Calculated properties

| compound | symmetry | system | method | mean atomic volume [Å3/atom] | lab value |
|---|---|---|---|---|---|
| CuPd2Lu | Pnma, No. 62 | - | r²SCAN | 17 | - |
| MoSBr | F-43m, No. 216 | - | r²SCAN | 21 | - |
| Zn3Co | I4/mmm, No. 139 | ISPIN = 1 | r²SCAN | 12 | - |
| PtIr | R-3m, No. 166 | - | r²SCAN | 15 | - |
| Al3Fe4 | I4/mmm, No. 139 | - | r²SCAN | 12 | - |
| AlGa2Fe6 | C2/m, No. 12 | - | r²SCAN | 12 | - |
| LiGeTaO5 | C2/c, No. 15 | - | HSE | 13 | volume 12.59 Å³/atom (diffraction) |
| Bi15Ba8PO48 | P312, No. 149 | - | r²SCAN | 17 | - |
| K3Tb(PO4)2 | P-3m1 | - | r²SCAN | 15 | K3Tb(PO4)2 (P21/m): volume 14.01 Å³/atom (293 K, diffraction) |
| ordered Ag2Mg0.875Cd0.125O4 | I-4, No. 82 | - | r²SCAN | 12 | - |
| InZn3CuS5 | C2221, No. 20 | - | HSE | 21 | - |
| Pd2Dy2Si3 | Cmcm, No. 63 | - | r²SCAN | 18 | - |